First-principles data

orthorhombic CuZn<sub>4</sub>Ca (Cmmm), (001) plane strained biaxially by +1.5% by DFT-PBEsol => cell parameter a 5.346 angstrom, lattice parameter b 9.110 angstrom, lattice constant c 4.106 angstrom, mass per unit volume 6.064 g cm⁻³, average nearest-neighbour interatomic distance 2.623 angstrom, shortest Ca–neighbor distance in the first coordination shell 3.036 angstrom
SrTiO3 (P4mm), -0.8% biaxial strain in the (001) plane by DFT-PBEsol (remark: without LO-TO splitting) => highest phonon wavenumber at q = 0 (without LO–TO splitting) 560 1/cm; vs observed: unstrained SrTiO3 (cubic perovskite, Pm-3m): highest zone-centre phonon 544 cm⁻¹ (single crystal, 300 K, infrared ellipsometry)
hexagonal MgTi (P-6m2) by DFT-PBEsol => average volume per atom 19 Å^3/atom
monoclinic HfCl<sub>4</sub> (P2/c) by PBE+D3(BJ) => shortest Cl–neighbor distance in the first coordination shell 2.317 angstrom, longest center-to-vertex distance in the Cl coordination polyhedron 2.647 angstrom
tetragonal LiKSe (P4/nmm), uniaxial [100] strain of +1.6% by GW (G₀W₀@PBE) => calculated bandgap energy 4.2 eV
cubic Cs (Im-3m) by PET-OMAD-S (machine-learned potential) => average volume per atom 109 Å^3/atom; vs observed: volume 110.45 Å³/atom (5 K, diffraction)
trigonal TlKCl<sub>2</sub> (P-3m1) by DFT-HSE06 => calculated bandgap energy 4.5 eV
orthorhombic NbZr<sub>2</sub>HfO<sub>8</sub> (Pmm2) by PET-MAD-S 1.6 (machine-learned potential) => average volume per atom 11 Å^3/atom
SrC<sub>2</sub>-I, uniaxial [001] strain of +3% by PET-OMat-S (machine-learned potential) => average volume per atom 20 Å^3/atom; vs observed: unstrained SrC2 (I4/mmm): volume 19.09 Å³/atom (diffraction)
AgGa2As2 (Cmmm) by PET-OMat-S (machine-learned potential) => lowest Γ-point phonon frequency excluding acoustic modes (imaginary reported as negative) -42.41 1/cm
In3GaSe3S (P3m1), +1.5% biaxial strain in the (0001) plane by r2SCAN+rVV10 => hole conductivity effective mass (directional harmonic mean) 0.206 m0, energy relative to the unstrained structure 3.594 meV per atom, average in-plane stress (σ<sub>xx</sub> + σ<sub>yy</sub>)/2 (tensile > 0) 1.363 GPa
Mg2ZnO3 (P-3m1), -1.5% uniaxial strain along [0001] by PBEsol+D3(BJ) => static relative permittivity 13
Ru3RhAl4 (P4/mmm), P4/mmm order with 33% unlike pairs by vdW-DF-cx (remark: doubtful) => electronic DOS in a window of about ±0.4 eV centered on the Fermi energy 0.603 states/eV per atom
rhombohedral ZnSiN<sub>2</sub> (R3m), (0001) plane strained biaxially by +1.5% by DFT-PBEsol => calculated direct gap E<sub>g</sub>,dir 0.564 eV
hexagonal NbNaS<sub>2</sub> (P6<sub>3</sub>/mmc), (0001) plane strained biaxially by -2.25% by revPBE => average volume per atom 18 Å^3/atom; vs observed: unstrained NbNaS2 (P63/mmc): volume 17.81 Å³/atom (diffraction)
monoclinic ordered W<sub>0.5</sub>Mo<sub>0.5</sub>O<sub>3</sub> (P2<sub>1</sub>/m) by HSE06@PBE (remark: doubtful: the step to a band edge, which was taken from another method's bands, may not hold here) => calculated bandgap energy 1.6 eV